formula & space group & case & theory & remark & result & measured \\
\hline
Pd₆MnO₈ & Fm-3m, no. 225 & - & PBE & - & magnetic moment per atom 0.19 μ_B/atom & - \\
HgCdSb & F-43m, no. 216 & - & LDA (VWN) & - & mean density of states in a window of roughly ±0.2 eV centred on E_F 0.545 states/eV per atom; avg. Fermi velocity v_F 8.518 10⁵ m/s & - \\
ordered SnGe₀.₅Si₁.₅N₄ & Pm, no. 6 & +2.4% (001) biaxial strain & PBEsol & - & length of lattice vector a 8.179 angstrom; cell parameter along the b axis 3.167 angstrom; cell length c 7.944 angstrom; ρ_calc 4.673 g/cc; average nearest-neighbour interatomic distance 1.799 angstrom; shortest Sn nearest-neighbour distance 1.968 angstrom & - \\
ordered Ba₀.₅Sr₀.₅TiO₃ & P4/mmm, no. 123 & +3.6% (110) biaxial strain & rigid-ion Morse (force field) & - & ΔE vs. the undeformed cell 20.33 meV/atom; mean in-plane stress (negative in compression) 6.918 GPa & - \\
WSi₂C₃ & P3m1, no. 156 & - & SevenNet-0 (machine-learned potential) & - & mean atomic volume 11.2 Å³/atom & - \\
InGaAlP₃ & Cm, no. 8 & - & PBEsol & - & polycrystalline longitudinal sound velocity 5.929 km s⁻¹; transverse elastic wave velocity in the polycrystal 3.318 km s⁻¹; Debye temperature from elastic constants 393.4 K & - \\
VTaGe₄ & Pmc2₁, no. 26 & - & r2SCAN & - & enthalpy of formation -0.11 eV per atom & - \\
K₂AgBr₃ & P-3m1, no. 164 & - & PBEsol & - & mean atomic volume 30.1 Å³/atom & - \\
cubic lead(II) titanate & - & - & HSE06 & - & calculated energy band gap 2.74 eV & - \\
AgCuIn & P3m1, no. 156 & - & MACE-MPA-0 (machine-learned potential) & - & Hill-averaged shear modulus G_H 12.79 GPa; VRH Young's modulus 36.17 GPa; elastic tensor component C11 78.14 GPa; elastic tensor component C12 65.73 GPa; elastic tensor component C13 56.73 GPa; elastic tensor component C33 126.0 GPa & - \\
carborundum (SiC) & Ama2, no. 40 & - & PBEsol & - & ρ_calc 2.998 g/cc; average nearest-neighbour interatomic distance 1.707 angstrom; length of lattice vector a 2.874 angstrom; cell parameter along the b axis 9.091 angstrom; cell length c 6.800 angstrom; average distance from the C site to its 4 nearest neighbors 1.810 angstrom & SiC (α, P63mc): density = 3.17 g/cm³ (ceramic, sintered with B and Al additions, about 99% dense) \\
TiAl₂ & I4/mmm, no. 139 & - & LDA & - & mean atomic volume 15.4 Å³/atom & TiAl2 (Cmmm): volume = 16.09 Å³/atom (diffraction) \\
FePt₃B₄ & Pm, no. 6 & constrained to the FeNi₃B₄ lattice & PBEsol & - & mean density of states in a window of roughly ±0.2 eV centred on E_F 0.295 states/eV per atom & - \\
cubic disilver oxide & - & - & LDA & doubtful: the gap is so narrow that the bands may be crossed or inverted & calculated energy band gap 0.11 eV & band gap = 1.34 eV (powder, UV-Vis diffuse reflectance) \\
Ga2SeTe2 & - & sheet, on the lattice of Sb2SeTe2 & PBE & doubtful & WF 5.84 eV & - \\
CsLaSn₂O₆ & I-42m, no. 121 & - & SevenNet-l3i5 (machine-learned potential) & without LO-TO splitting & top zone-centre optical mode 621 cm-1 & - \\
rhombohedral elemental antimony & R-3m, no. 166 & uniaxial [0001] strain of +1.5% & PBEsol & - & mean atomic volume 29.7 Å³/atom & unstrained Sb (R-3m): volume = 29.99 Å³/atom (78 K, diffraction) \\
RuSi₂ & Fm-3m, no. 225 & - & PBE & - & lowest ω_opt(Γ) (< 0 if imaginary) 248.8 cm-1 & - \\
Na₂Zn₂O₃ & P4₃2₁2, no. 96 & +2% (100) biaxial strain & r2SCAN & - & hole effective mass (harmonic mean over directions) 0.959 m_0; ΔE vs. the undeformed cell 3.942 meV/atom; mean in-plane stress (negative in compression) 2.425 GPa & - \\
LiBiF₄ & R-3m, no. 166 & - & PBE & doubtful & effective mass of electrons 1.31 m_0 & - \\
IrCo3Si4 & R3 & +2% uniaxial strain along [0001], other dimensions held & r2SCAN & - & ΔE vs. the undeformed cell 5.837 meV/atom; uniaxial tensile stress (negative in compression) 8.048 GPa & - \\
silver indium ditelluride (AgInTe₂) & R3m, no. 160 & - & PBEsol & - & mean density of states in a window of roughly ±0.2 eV centred on E_F 0.482 states/eV per atom; avg. Fermi velocity v_F 6.167 10⁵ m/s & - \\
MoAg & Cmmm, no. 65 & uniaxial [001] strain of +1% & LAK & - & calculated energy band gap 0.00 eV & - \\
PdNi₇Ge₄Si₄ & Pm, no. 6 & uniaxial [001] strain of +1.6% & r2SCAN & - & mean density of states in a window of roughly ±0.4 eV centred on E_F 0.301 states/eV per atom; ΔE vs. the undeformed cell 1.231 meV/atom; uniaxial tensile stress (negative in compression) 1.989 GPa & - \\
chromium phosphorus tetrasulfide (CrPS₄) & - & 2D sheet, isotropic in-plane strain of +1% & HSE06 & - & ionization energy 6.65 eV & - \\
rutile titanium(IV) oxide & P4₂/mnm, no. 136 & -0.75% (001) biaxial strain & PBE & - & lowest ω_opt(Γ) (< 0 if imaginary) -84.11 cm-1 & - \\
Ag2I3 & R-3c & at 4 GPa & PBE+D3(BJ) & - & mean density of states in a window of roughly ±0.2 eV centred on E_F 0.959 states/eV per atom & - \\
W₃GaN & Pm-3m, no. 221 & - & r²SCAN+rVV10 & - & calculated energy band gap 0.00 eV & - \\
CuBiSCl2 & Cmcm & -1% uniaxial strain along [100] & LDA & - & mean atomic volume 20.3 Å³/atom & unstrained CuBiSCl2 (Cmcm): volume = 21.81 Å³/atom (diffraction) \\
iridium(IV) selenide (IrSe₂) & P-3m1, no. 164 & -1.2% (0001) biaxial strain & PBE+D3(BJ) & - & length of lattice vector a 3.634 angstrom; cell length c 5.025 angstrom; ρ_calc 10.12 g/cc; average nearest-neighbour interatomic distance 2.483 angstrom; shortest Ir nearest-neighbour distance 2.483 angstrom; longest Ir bond length in the first coordination shell 2.483 angstrom & - \\
In₃V₃N₈ & Pm, no. 6 & - & PBE & doubtful & enthalpy of formation -0.23 eV per atom & - \\
MgCd₃Zn₃Se₇ & R3m, no. 160 & +4.5% (0001) biaxial strain & PBEsol & - & perpendicular strain ε_⊥ along the (0001) normal -3.365 % & - \\